Calculated properties

According to PET-OMat-S (machine-learned potential), rhombohedral VFe3O6 (R3) (remark: not the ground state) has a volume per atom of 10.6 A^3/atom.

At the DFT-LDA level, trigonal BaSrPd2P2 (P-3m1) shows a volume per atom of 22.0 A^3/atom.

At the PET-OMAD-S (machine-learned potential) level, orthorhombic Zr3Pd4BiAs3 (I222) shows a volume per atom of 20.9 A^3/atom.

According to GGA-PBEsol, trigonal CaCd2Sb2 (P-3m1) has a volume per atom of 27.9 A^3/atom. Experimentally, it has a volume of 28.44 Å³/atom (diffraction).

According to HSE, triclinic Si3GeO8 (P1) has a volume per atom of 16.5 A^3/atom.

According to SG4, Rb2KTeH (P4/mmm) (+1% uniaxial strain along [100]) has a volume per atom of 33.2 A^3/atom.

According to r²SCAN, LaLuTa2O8 (C2) has a volume per atom of 12.8 A^3/atom.

At the DFT-LDA level, tetragonal AlRh2NiC (P4/mmm) shows a volume per atom of 11.7 A^3/atom.

According to HSE, V2AlC MAX phase (P63/mmc) has a volume per atom of 11.6 A^3/atom.

At the TM level, cubic RuSn (Pm-3m) shows a volume per atom of 16.4 A^3/atom.

At the r²SCAN level, tetragonal PtCoSi (P4/nmm) shows a volume per atom of 12.6 A^3/atom.

According to PET-OMAD-S+D3(BJ) (machine-learned potential), rock-salt BaTe (at 2 GPa) has a volume per atom of 38.0 A^3/atom. Experimentally, BaTe (Fm-3m) at ambient pressure has a volume of 42.62 Å³/atom (diffraction).

According to GGA-PBEsol, hexagonal Pt (P63/mmc) has a volume per atom of 15.1 A^3/atom. When Pt (Fm-3m) is measured, the volume is 15.08 Å³/atom (diffraction).

At the PET-OMAD-S (machine-learned potential) level, tetragonal BaCa3Ag2 (P4mm) shows a volume per atom of 32.0 A^3/atom.

At the r2SCAN+D3(BJ) level, trigonal Ta2Mo3VC3 (P3m1) shows a volume per atom of 12.5 A^3/atom.

At the vdW-DF-cx level, cubic TaNbCo6 (Fm-3m) (+3% biaxial strain in the (110) plane) shows a volume per atom of 12.1 A^3/atom.

At the r2SCAN+SOC level, rhombohedral Sr2MgZn (R3m) shows a volume per atom of 38.7 A^3/atom.

According to rSCAN, Rh5Sn (R32) has a volume per atom of 14.7 A^3/atom.

According to HSE, tetragonal Sc3AlN4 (I4/mmm) (at 2.5 GPa) has a volume per atom of 10.6 A^3/atom.

According to PET-OMAD-S (machine-learned potential), orthorhombic Ta3Ga4 (Immm) has a volume per atom of 15.9 A^3/atom.

According to r²SCAN, tetragonal AlSb2O4Br (P4/mmm) has a volume per atom of 14.5 A^3/atom.

According to GGA-PBEsol, alpha-OsP4 (P21/c) has a volume per atom of 15.3 A^3/atom.

According to PET-OMat-S (machine-learned potential), rhombohedral Mg2Zn5Se7 (R3m) has a volume per atom of 24.6 A^3/atom.

At the PET-OMat-S (machine-learned potential) level, orthorhombic MoRh2Cu (Pmmm) shows a volume per atom of 13.9 A^3/atom.

At the optB88-vdW level, tetragonal VCrNi8 (P4/m) (+2.4% biaxial strain in the (001) plane) shows a volume per atom of 11.1 A^3/atom.

According to PBEsol+D3(BJ), tetragonal Li2O (P42/mnm) (-1.5% uniaxial strain along [100]) has a volume per atom of 9.0 A^3/atom. In experiments on unstrained Li2O (Fm-3m), the volume is 8.22 Å³/atom (diffraction).

At the DFT-LDA level, Ge2Pb7C (R3m) shows a volume per atom of 29.8 A^3/atom.

At the r²SCAN level, rhombohedral Mg2PH (R-3m) shows a volume per atom of 14.6 A^3/atom.

At the GGA-PBEsol level, rhombohedral Sc4Au3In (R-3m) (+1% biaxial strain in the (10-10) plane) shows a volume per atom of 19.8 A^3/atom.

At the HSE level, monoclinic SrGdO4 (Cm) shows a volume per atom of 15.7 A^3/atom.

At the MS1 level, monoclinic Cs3KAu2P2 (Pm) shows a volume per atom of 34.7 A^3/atom.

According to GGA-PBEsol, L12 Pt3Al (-2.4% biaxial strain in the (001) plane) has a volume per atom of 14.2 A^3/atom.